First-principles data

Formula, Space group, Case, Functional, Result, experiment
BiTeF, "P3m1, trigonal", -0.8% uniaxial deformation along [11-20], HSE06+D3, cell parameter a 4.159 angstrom; cell length c 5.236 angstrom; crystal density 7.561 g/cm³; average nearest-neighbour interatomic distance 2.678 angstrom; distance from fluorine to the closest atom in its first coordination shell 2.526 angstrom; longest F–X distance (X = first-shell neighbor) 2.540 angstrom, -
ZrTaV2Ge2, P4mm, -, r2SCAN, cell parameter a 3.644 angstrom; cell length c 7.203 angstrom; crystal density 9.019 g/cm³; average nearest-neighbour interatomic distance 2.613 angstrom; Zr–neighbour distance averaged over the 5 closest atoms 2.712 angstrom, -
YRuCu, "Imma, orthorhombic", (001)-plane biaxial strain: +1%, r2SCAN, cell parameter a 5.133 angstrom; cell parameter along the b axis 5.203 angstrom; cell length c 7.684 angstrom; crystal density 8.207 g/cm³; average nearest-neighbour interatomic distance 2.736 angstrom; distance from ruthenium to the closest atom in its first coordination shell 2.601 angstrom, -
CsK3AuCl3, Pm-3m, -, r2SCAN, cell parameter a 6.629 angstrom; crystal density 3.156 g/cm³; average nearest-neighbour interatomic distance 3.314 angstrom; distance from chlorine to the closest atom in its first coordination shell 3.314 angstrom; longest Cl–X distance (X = first-shell neighbor) 3.314 angstrom, -
SrAgSi3, "I4mm, tetragonal", (110)-plane biaxial strain: -1.2%, r2SCAN, cell parameter a 4.387 angstrom; cell length c 10.13 angstrom; crystal density 4.769 g/cm³; average nearest-neighbour interatomic distance 2.671 angstrom; distance from silver to the closest atom in its first coordination shell 2.535 angstrom; longest Ag–X distance (X = first-shell neighbor) 2.557 angstrom, -
Li4NCl, "R-3m, rhombohedral", (0001)-plane biaxial strain: +0.5%, PBEsol, cell parameter a 3.630 angstrom; cell length c 19.59 angstrom; crystal density 1.721 g/cm³; average nearest-neighbour interatomic distance 2.070 angstrom; distance from nitrogen to the closest atom in its first coordination shell 1.901 angstrom; longest N–X distance (X = first-shell neighbor) 2.108 angstrom, "unstrained Li4NCl (R-3m): a = 3.662, c = 19.772 Å (powder)"
ordered Zr0.5Ti0.5As, "P6_3mc, hexagonal", -, r2SCAN, cell parameter a 3.741 angstrom; cell length c 12.46 angstrom; crystal density 6.354 g/cm³; average nearest-neighbour interatomic distance 2.607 angstrom, -
RbCuS, "I4/mmm, tetragonal", I4/mmm starting geometry, r2SCAN, cell parameter a 10.89 angstrom; cell length c 6.644 angstrom; crystal density 3.053 g/cm³; average nearest-neighbour interatomic distance 2.521 angstrom; shortest interatomic distance involving Cu 2.131 angstrom, -
Sn3GeO8, P-4m2, -1% biaxial strain in the (110) plane, r2SCAN, cell parameter a 3.935 angstrom; cell length c 9.847 angstrom; crystal density 6.065 g/cm³; average nearest-neighbour interatomic distance 1.976 angstrom; distance from tin to the closest atom in its first coordination shell 2.029 angstrom; longest Sn–X distance (X = first-shell neighbor) 2.088 angstrom, -
orthorhombic BaSi2, "Pnma, orthorhombic", -3% uniaxial deformation along [010], r2SCAN, cell parameter a 9.178 angstrom; cell parameter along the b axis 6.548 angstrom; cell length c 11.67 angstrom; crystal density 3.666 g/cm³; average nearest-neighbour interatomic distance 2.719 angstrom; distance from barium to the closest atom in its first coordination shell 3.384 angstrom, "BaSi2 (Pnma): a = 8.92, b = 6.75, c = 11.57 Å (diffraction, on the paper's own axes); unstrained BaSi2 (orthorhombic BaSi2 type, Pnma): density = 3.54 g/cm³"
MgHg3RhNi, C2/m, at 4 GPa, r2SCAN, cell parameter a 5.766 angstrom; cell parameter along the b axis 9.029 angstrom; cell length c 5.178 angstrom; crystal density 11.36 g/cm³; average nearest-neighbour interatomic distance 2.619 angstrom; distance from nickel to the closest atom in its first coordination shell 2.589 angstrom, -
Ga2AlAs3, I-4m2, +1% biaxial strain in the (001) plane, r2SCAN, cell parameter a 4.054 angstrom; cell length c 16.82 angstrom; crystal density 4.698 g/cm³; average nearest-neighbour interatomic distance 2.463 angstrom; distance from arsenic to the closest atom in its first coordination shell 2.461 angstrom; longest As–X distance (X = first-shell neighbor) 2.468 angstrom, -
ordered Sc0.4In0.4Al0.2N, "R-3m, rhombohedral", -, HSE06, cell parameter a 3.169 angstrom; cell length c 38.48 angstrom; crystal density 6.201 g/cm³; average nearest-neighbour interatomic distance 2.217 angstrom, -
Nb3MoCN2, Imm2, -, r2SCAN, cell parameter a 4.388 angstrom; cell parameter along the b axis 4.388 angstrom; cell length c 8.599 angstrom; crystal density 8.319 g/cm³; average nearest-neighbour interatomic distance 2.144 angstrom, -
Ce2N2Se, "P-3m1, trigonal", -, HSE06, cell parameter a 3.900 angstrom; cell length c 6.916 angstrom; crystal density 7.058 g/cm³; average nearest-neighbour interatomic distance 2.405 angstrom, "c = 7.048 Å (single crystal, single-crystal X-ray diffraction)"
Cd4Hg2S4TeSe, "P1, triclinic", (001)-plane biaxial strain: +4.5%, r2SCAN, cell parameter a 7.725 angstrom; cell parameter along the b axis 7.727 angstrom; cell length c 7.273 angstrom; crystal density 5.666 g/cm³; average nearest-neighbour interatomic distance 2.611 angstrom; distance from cadmium to the closest atom in its first coordination shell 2.560 angstrom, -
AuInSn, P42/mmc, -, r2SCAN, cell parameter a 4.655 angstrom; cell length c 6.759 angstrom; crystal density 9.762 g/cm³; average nearest-neighbour interatomic distance 2.876 angstrom, -
Na2Ga2O2SSe, "Pm, monoclinic", (001)-plane biaxial strain: -1%, r2SCAN, cell parameter a 5.591 angstrom; cell parameter along the b axis 3.697 angstrom; cell length c 7.315 angstrom; crystal density 3.607 g/cm³; average nearest-neighbour interatomic distance 2.092 angstrom; distance from sodium to the closest atom in its first coordination shell 2.336 angstrom, -
ordered FrNaTe0.75Se0.25, "I4mm, tetragonal", +3% uniaxial deformation along [110], HSE06, cell parameter a 7.605 angstrom; cell length c 16.95 angstrom; crystal density 4.900 g/cm³; average nearest-neighbour interatomic distance 3.339 angstrom; distance from tellurium to the closest atom in its first coordination shell 3.144 angstrom; longest Te–X distance (X = first-shell neighbor) 3.239 angstrom, -
ordered Sn0.2Ge0.8Se0.8Te0.2, "R3m, rhombohedral", -, r2SCAN+rVV10, cell parameter a 4.022 angstrom; cell length c 52.73 angstrom; crystal density 5.749 g/cm³; average nearest-neighbour interatomic distance 2.713 angstrom, -
TiSTe, "P-6m2, hexagonal", under 6 GPa, r2SCAN+D3(BJ), cell parameter a 3.383 angstrom; cell length c 12.31 angstrom; crystal density 5.649 g/cm³; average nearest-neighbour interatomic distance 2.575 angstrom; distance from sulfur to the closest atom in its first coordination shell 2.436 angstrom; longest S–X distance (X = first-shell neighbor) 2.436 angstrom, -
SrCO3, "R3m, rhombohedral", +1.5% uniaxial deformation along [0001], HSE06, cell parameter a 5.127 angstrom; cell length c 8.747 angstrom; crystal density 3.694 g/cm³; average nearest-neighbour interatomic distance 1.539 angstrom; distance from strontium to the closest atom in its first coordination shell 2.561 angstrom; longest Sr–X distance (X = first-shell neighbor) 2.751 angstrom, "unstrained SrCO3 (strontianite, Pnma): density = 3.76 g/cm³"
ordered Rb0.5K1.5N2F, "Cm, monoclinic", under 15 GPa, r2SCAN, cell parameter a 14.12 angstrom; cell parameter along the b axis 3.085 angstrom; cell length c 6.582 angstrom; crystal density 3.480 g/cm³; average nearest-neighbour interatomic distance 1.950 angstrom; distance from rubidium to the closest atom in its first coordination shell 2.580 angstrom, -
omega-Nb, P6/mmm, -1.5% uniaxial strain along [1-100], r2SCAN, cell parameter a 4.839 angstrom; cell length c 2.671 angstrom; crystal density 8.451 g/cm³; average nearest-neighbour interatomic distance 2.671 angstrom; distance from niobium to the closest atom in its first coordination shell 2.671 angstrom; longest Nb–X distance (X = first-shell neighbor) 3.125 angstrom, unstrained Nb (Im-3m): density = 8.55 g/cm³ (annealed sheet)
Ti2Al, "P6_3/mmc, hexagonal", -, r2SCAN, cell parameter a 4.543 angstrom; cell length c 5.521 angstrom; crystal density 4.129 g/cm³; average nearest-neighbour interatomic distance 2.669 angstrom, -
LaNbS4, "I4_1/a, tetragonal", -, r2SCAN, cell parameter a 6.443 angstrom; cell length c 14.52 angstrom; crystal density 3.968 g/cm³; average nearest-neighbour interatomic distance 2.406 angstrom; La–neighbour distance averaged over the 8 closest atoms 3.004 angstrom, -
Al3P2As, "P-4m2, tetragonal", under 3 GPa, r2SCAN, cell parameter a 3.877 angstrom; cell length c 16.42 angstrom; crystal density 2.931 g/cm³; average nearest-neighbour interatomic distance 2.368 angstrom; distance from aluminum to the closest atom in its first coordination shell 2.354 angstrom; longest Al–X distance (X = first-shell neighbor) 2.411 angstrom, -
Zn6S2TeSe3, "P1, triclinic", +0.75% uniaxial deformation along [001], r2SCAN, cell parameter a 6.896 angstrom; cell parameter along the b axis 6.915 angstrom; cell length c 6.969 angstrom; crystal density 5.032 g/cm³; average nearest-neighbour interatomic distance 2.395 angstrom; distance from tellurium to the closest atom in its first coordination shell 2.593 angstrom, -
Sc3SbSe2, "Immm, orthorhombic", under 0.5 GPa, r2SCAN, cell parameter a 3.949 angstrom; cell parameter along the b axis 5.620 angstrom; cell length c 11.87 angstrom; crystal density 5.226 g/cm³; average nearest-neighbour interatomic distance 2.755 angstrom; ⟨d⟩ from the Sc site to its 6 NNs 2.801 angstrom, -
Mg2SiO4, "P-3m1, trigonal", (0001)-plane biaxial strain: +2%, r2SCAN, cell parameter a 6.058 angstrom; cell length c 4.743 angstrom; crystal density 3.099 g/cm³; average nearest-neighbour interatomic distance 1.777 angstrom; distance from oxygen to the closest atom in its first coordination shell 1.616 angstrom; longest O–X distance (X = first-shell neighbor) 1.658 angstrom, unstrained Mg2SiO4 (phase not stated): density = 3.21 g/cm³ (orthorhombic)
LiRhS2, "P-3m1, trigonal", -, r2SCAN, cell parameter a 3.561 angstrom; cell length c 5.696 angstrom; crystal density 4.617 g/cm³; average nearest-neighbour interatomic distance 2.450 angstrom, -
Sr3Bi2Se6, "R-3m, rhombohedral", -, r2SCAN+D3(BJ), cell parameter a 4.295 angstrom; cell length c 61.42 angstrom; crystal density 5.864 g/cm³; average nearest-neighbour interatomic distance 3.007 angstrom; distance from strontium to the closest atom in its first coordination shell 3.078 angstrom; longest Sr–X distance (X = first-shell neighbor) 3.087 angstrom, -